Calculated properties

According to MACE-MPA-0 (machine-learned potential), intermetallic Fe₂CoNi (P4/mmm, No. 123) (-0.5% biaxial strain in the (001) plane) has an atomic volume of 11.7 A^3/atom.

According to MACE-MPA-0 (machine-learned potential), ErFeNiSi₂ (erbium iron nickel silicide) (I4̄m2, No. 119) has an atomic volume of 14.8 A^3/atom.

According to GFN1-xTB (tight binding), Ga3PAs2 (P63mc) has an atomic volume of 23.5 A^3/atom.

At the PET-OMat-S (machine-learned potential) level, RuGa3 (P42/mnm) shows an atomic volume of 18.2 A^3/atom. Experimentally, it has a volume of 17.56 Å³/atom (diffraction).

According to LDA, ordered Sn₀.₅Si₀.₅C (P3m1, No. 156) has an atomic volume of 12.6 A^3/atom.

At the SevenNet-l3i5 (machine-learned potential) level, HfWN2 (P4/mmm) shows an atomic volume of 11.1 A^3/atom.

At the rigid-ion Morse (force field) level, SrBaZr2O6 (P4/mmm) shows an atomic volume of 14.6 A^3/atom.

At the PBE+U level, cubic PbHfO3 (Pm-3m) shows an atomic volume of 14.3 A^3/atom. Measurements on PbHfO3 (Pbam) find a volume of 14.10 Å³/atom (100 K, diffraction).